Au6Si2O7 in P2/c / r2SCAN meta-GGA / V/N: 14.2 A^3/atom
ZrIr6Al in P4/mmm / MGGAC / mean density of states in a window of roughly ±0.2 eV centred on E_F: 0.740 states/eV per atom
Ti3Mo in Cmcm / r2SCAN meta-GGA / heat of formation: -0.02 eV/atom
CoAg4Al3 in Pm, lattice fixed to that of CoAg4Cu3 / DFT (PBEsol) / mean density of states in a window of roughly ±0.4 eV centred on E_F: 0.461 states/eV per atom / largest single-site spin moment (m_max): 0.596 μB
ordered Ta2Se0.25S0.75 in I4mm, under 6 GPa / DFT-LDA / calculated energy gap: 0.00 eV
TaRuGe in P-6m2 / WC / mean density of states in a window of roughly ±0.2 eV centred on E_F: 0.492 states/eV per atom / average Fermi velocity: 5.907 10⁵ m/s / isotropic shear modulus μ (Hill approximation): 88.76 GPa / Young's modulus E in the Hill approximation: 236.6 GPa / c11: 411.8 GPa / c12: 238.2 GPa
anti-CdCl2-type cesium oxide in R-3m, biaxial ε_∥ = +3%, (0001) plane / DFT-LDA / energy difference ΔE with respect to the unstrained lattice: 5.975 meV atom⁻¹ / half-trace of the in-plane stress tensor (compression negative): 0.984 GPa
Al2TaNbO8 in Cm, biaxial ε_∥ = -3%, (100) plane / SevenNet-0+D3(BJ) (machine-learned potential) / V/N: 11.6 A^3/atom
C6N6O3 in P21, biaxial ε_∥ = +2.25%, (001) plane / r²SCAN+D3(BJ) / a-axis length: 6.060 Å / unit-cell parameter b: 7.678 Å / c lattice constant: 8.879 Å / density: 1.717 g/cc / mean nearest-neighbour (NN) spacing: 1.257 Å / min. O–1NN distance: 1.191 Å [observed: C6N6O3 (P21): a = 6.093, b = 7.504, c = 9.297 Å (293 K, on the paper's own axes)]
VNbC2 in P-6m2, at 5 GPa / MACE-MPA-0 (machine-learned potential) (remark: doubtful: it relaxed to a cell whose proportions differ from the given one's by over 8%) / V/N: 10.0 A^3/atom
FrKNaAuTe2 in P3m1 / PET-MAD-S 1.6 (machine-learned potential) (remark: without LO-TO splitting) / ω_max(Γ): 242 cm^-1
PbH3Cl in Cmc21 / r²SCAN+rVV10 / electron effective mass: 0.45 m_e